DFT results

DFT-PBEsol predicts that a Ni1 Si2(110) slab in Fm-3m (film 11.5 angstroms in thickness) has a work function of 4.68 eV. In the lab, Ni1 Si2 (Fm-3m) shows a work function of 5.03 eV.
DFT-PBEsol predicts that a neutral Se vacancy defect (site 3 of 3) in a sheet of Pt2 S3 Se3 Sn1 (supercell size: 27 atoms) has an ionization potential of 5.32 eV.
DFT-PBE predicts that a WC-type TaC(11-20) slab (film 9.1 angstroms in thickness) has a density of states within about 0.2 eV of the Fermi level of 0.540 states/eV per atom.
DFT-PBE predicts that the (010) surface of Ge2SiC3 in Cm (9.6 Å film) has an electron affinity of 4.45 eV.
DFT-PBEsol predicts that Ta2AsP in P-6m2 (remark: without LO-TO splitting) has a highest zone-center phonon of 381 cm-1.
DFT-PBEsol predicts that a C1 Mo1(110) slab in F-43m (film 11.5 angstroms in thickness) has a work function of 4.93 eV. Measurements on C1 Mo1 (phase not stated) find a work function of 3.8 eV.
DFT-PBE gives Cu-site Ag (site 1 of 3) in Al1 Cu1 in P-1 (20% Ag substitution) a density of states within about 0.4 eV of the Fermi level of 0.215 states/eV per atom.
DFT-PBEsol predicts that Si2 W1 in Fmmm has a lattice constant a of 4.531 Å, a lattice constant b of 4.532 Å, a lattice constant c of 7.819 Å, a density of 9.929 g/cm³, a mean distance to the nearest neighbour of 2.595 Å and a mean distance from W to its 10 nearest neighbours of 2.610 Å. When Si2 W1 (MoSi2 type (C11b), I4/mmm) is measured, the density is 9.75 g/cm³ (X-ray density).
DFT-PBE predicts that Pb6 S2 Se3 Te1 in Cm has a longitudinal speed of sound in a polycrystal of 2.539 km/s, a transverse speed of sound in a polycrystal of 1.443 km/s and an elastic Debye temperature of 151.1 K.
DFT (LDA) gives ordered Zr0.5Ti0.5Si in Pmn21 a density of states within about 0.2 eV of the Fermi level of 0.292 states/eV per atom.
DFT-PBE predicts that a neutral Cu-on-P antisite defect in Cu2 Li1 P2 in I4/mmm (supercell size: 25 atoms) has a mean outward shift of the defect site's first shell of neighbours of 0.089 Å and a largest shift of a host atom of 0.165 Å.
PW91 gives a Li3 P1 S4(100) slab in I-42m (film 13.9 angstroms in thickness) an electron affinity of 3.30 eV.
DFT-r2SCAN gives a sheet of 1T-SnSe2 in P-3m1 (1 layer) an ionization potential of 6.29 eV.
DFT-PBEsol gives a neutral Ti-on-Mg antisite defect (site 1 of 2) in Ge1 Mg2 O6 Ti1 in R3 (vs. pure elements, 40 atoms/cell) a formation energy of 0.94 eV.
SCAN predicts that the (110) surface of rock-salt NaBr in Fm-3m (8.5 Å film) has a theoretical band gap of 4.39 eV. In experiments on bulk NaBr (Fm-3m), the optical gap is 6.7 eV (lowest absorption peak).
DFT-PBE predicts that Mg3 P4 Sb2 in P-43m has a theoretical band gap of 0.00 eV.